Simulation summary

PrCoSb2 [P4/nmm] / DFT-HSE06 (remark: 4f levels left out) / theoretical band gap 0.00 eV
YNi3As2 [P-3m1] / DFT-r2SCAN / theoretical band gap 0.00 eV
ZrTa3Ga2 [Fmm2] / DFT-r2SCAN / theoretical band gap 0.00 eV
Cu2HgSiSe2S2 [Fmm2] / DFT-HSE06 / theoretical band gap 1.32 eV
GeF2 [C2/c] / DFT-HSE06 / theoretical band gap 5.00 eV
SrAgAu2Ga2 [P-3m1] / DFT-r2SCAN / theoretical band gap 0.00 eV
Gd3RhAu2In3 [P-62m] / DFT-r2SCAN / theoretical band gap 0.00 eV
Cs2VAs2 [Ibam] / DFT-HSE06 / theoretical band gap 0.76 eV
CeHgV2O8 [I-4m2] / DFT-HSE06 / theoretical band gap 3.17 eV
MnN4H8Cl2 [C2/m] / DFT-HSE06 / theoretical band gap 4.96 eV
Cs2PbCoBr6 [C2/m] / r2SCAN+U+rVV10 / theoretical band gap 2.46 eV
LiTaS3 [C2/m] / DFT-HSE06 / theoretical band gap 1.78 eV
K2CrH2F8 [P21/c] / DFT-HSE06 / theoretical band gap 3.49 eV
Na2Rh2US6 [C2/m] / DFT-HSE06 / theoretical band gap 1.75 eV
Cs2Rb3PuO6 [C2/m] / DFT-HSE06 / theoretical band gap 3.39 eV
FrBrF2 [R-3m] / DFT-HSE06 / theoretical band gap 4.86 eV
K3ErCl6 [P21/c] / DFT-HSE06 (remark: 4f levels left out) / theoretical band gap 6.70 eV
SrGeF [R-3m] / DFT-r2SCAN / theoretical band gap 0.73 eV
AgO [P42/mmc] / DFT-HSE06 / theoretical band gap 0.00 eV; vs experiment: AgO (P21/c): band gap = 1.1 eV (upper end of a quoted experimental range)
SmAuAs2 [Cmce] / DFT-HSE06 (remark: 4f levels left out) / theoretical band gap 0.00 eV
CsNaPdAs2 [Cmcm] / DFT-HSE06 / theoretical band gap 1.35 eV
PdTeIBr [P-1] / r2SCAN+rVV10 / theoretical band gap 0.48 eV
EuAcPd4 [F-43m] / DFT-r2SCAN / theoretical band gap 0.00 eV
Ni2NbAl [Fm-3m] / DFT-r2SCAN / theoretical band gap 0.00 eV; vs experiment: band gap = 0 eV (a metal, no gap)